{"formula": "(11-20) Al4P2AsSb surface", "sg": "R3m", "case": "film thickness 4.0 Å", "xc": "PBEsol", "nearest-neighbor distance averaged over all atoms [angstrom]": 2.356, "film thickness t from the outermost nuclear positions [angstrom]": 3.067, "minimum interatomic distance [angstrom]": 2.296}
{"formula": "PbSnI6", "sg": "R3", "xc": "PBE+D3", "remark": "without LO-TO splitting", "maximum zone-center phonon frequency (no LO-TO splitting) [cm-1]": 149}
{"formula": "TiVSiGe", "sg": "Pmm2", "xc": "PBE", "E_f [eV per atom]": -0.34}
{"formula": "Si3CGe2", "sg": "P3m1", "case": "neutral C interstitial, 24-atom cell", "xc": "GFN1-xTB (tight binding)", "density of states within about 0.4 eV of the Fermi energy [states/eV per atom]": 0.272}
{"formula": "3R-niobium(IV) sulfide", "xc": "LDA", "density of states within about 0.4 eV of the Fermi energy [states/eV per atom]": 0.706}
{"formula": "HfZr3Mn8", "sg": "P3m1", "xc": "PBEsol", "remark": "doubtful: the cells may be in different spin or electronic states, so their differences needn't come from the stated change", "excess enthalpy over a mechanical mixture of P63/mmc ZrMn2 and P63/mmc HfMn2 [meV per atom]": 0.648}
{"formula": "SrCaTe2", "sg": "P4/mmm", "case": "(110) surface, 9.7 Å film", "xc": "HSE06@PBE", "electron affinity (EA) [eV]": 2.26}
{"formula": "OsSe2", "case": "(001) film, about 9 Å thick, with Te for the outermost Se", "xc": "r2SCAN", "computed direct gap E_g,dir [eV]": 0.360}
{"formula": "Ga4Al2N5P", "sg": "P3m1", "xc": "PET-MAD-S 1.6 (machine-learned potential)", "Voigt–Reuss–Hill shear modulus [GPa]": 86.71, "VRH-averaged elastic modulus E [GPa]": 221.5, "elastic stiffness c11 [GPa]": 281.0, "elastic stiffness c12 [GPa]": 115.6, "elastic stiffness c13 [GPa]": 91.68, "elastic stiffness c33 [GPa]": 333.1}
{"formula": "A15 Nb3Ge", "sg": "Pm-3n", "xc": "PBE", "remark": "doubtful", "density of states within about 0.4 eV of the Fermi energy [states/eV per atom]": 1.032}
{"formula": "Ga2AlInO6", "sg": "R3", "xc": "MACE-MPA-0 (machine-learned potential)", "volume per atom [Å^3/atom]": 10.4}
{"formula": "Hf2TaNbC4", "sg": "C2/m", "case": "neutral missing hafnium atom (V_Hf) (site 1 of 3), 32-atom supercell, elemental reference states", "xc": "PBEsol", "remark": "doubtful: it includes the strain energy of another functional's geometry", "ΔE_f [eV]": 7.19}
{"formula": "YGa2N3", "sg": "P3m1", "case": "neutral nitrogen self-interstitial (N_i), 24-atom supercell", "xc": "r2SCAN", "total magnetization of the cell [Bohr magnetons]": 1, "largest local spin magnetic moment μ_spin [Bohr magnetons]": 0.303}
{"formula": "(110) zircon lutetium vanadate surface", "case": "film thickness 4.9 Å", "xc": "PBEsol", "computed E_g [eV]": 3.04, "measured": "LuVO4 (I41/amd): optical gap = 3.76 eV (at an unstated temperature, by optical absorption, on a single crystal)"}
{"formula": "(0001) LuAl3 surface", "sg": "P63/mmc", "case": "film thickness 4.6 Å", "xc": "LDA", "remark": "doubtful: it includes the strain energy of another functional's geometry", "surface formation energy [J/m^2]": 1.35}
{"formula": "α-PbF2", "sg": "Pnma", "case": "(010) surface, 5.8 Å film", "xc": "PBE", "electron affinity (EA) [eV]": 1.47}
{"formula": "(11-20) WC-type niobium(III) nitride surface", "case": "film thickness 8.9 Å", "xc": "WC", "remark": "doubtful: it includes the strain energy of another functional's geometry", "surface formation energy [J/m^2]": 3.17}
{"formula": "hafnium(III) nitride", "sg": "P63/mmc", "xc": "PET-OMat-S (machine-learned potential)", "volume per atom [Å^3/atom]": 11.7, "measured": "HfN (Fm-3m): volume = 11.53 Å³/atom (diffraction)"}
{"formula": "(010) PdNiSi2 surface", "sg": "Pmn21", "case": "film thickness 10.7 Å", "xc": "r2SCAN", "density of states within about 0.2 eV of the Fermi energy [states/eV per atom]": 0.305}
{"formula": "Zr2SiGe", "sg": "Pmn21", "xc": "PET-MAD-S 1.6 (machine-learned potential)", "bulk modulus [GPa]": 122}
{"formula": "(0001) Pt2Rh surface", "sg": "P-3m1", "case": "film thickness 6.8 Å", "xc": "PET-OMat-S (machine-learned potential)", "surface formation energy [J/m^2]": 1.35}
{"formula": "Fe3C2", "sg": "I4/mmm", "xc": "SevenNet-l3i5 (machine-learned potential)", "remark": "doubtful: it relaxed to a cell whose proportions differ from the given one's by over 8%", "lowest zone-center optical phonon frequency (negative if imaginary) [cm-1]": 37.57}
{"formula": "stishovite (SiO2)", "sg": "P42/mnm", "case": "Ge substituting for Si, 1 in 8", "xc": "LDA", "computed maximum bandgap in the neighbourhood of the Fermi energy [eV]": 4.684, "computed electronic gap between occupied and empty levels [eV]": 4.684, "measured": "undoped SiO2 (P42/mnm): optical gap = 8.75 eV (single crystal, 290 K, optical absorption threshold)"}
{"formula": "As2SeS2", "case": "2D sheet", "xc": "r2SCAN", "electron affinity (EA) [eV]": 3.68}